In experiments on YSe (Fm-3m), the volume is 23.19 Å³/atom (diffraction).
Q: What does rSCAN give for rock-salt YSe [No. 225]?
A: The V/N is 23.8 Å³ per atom.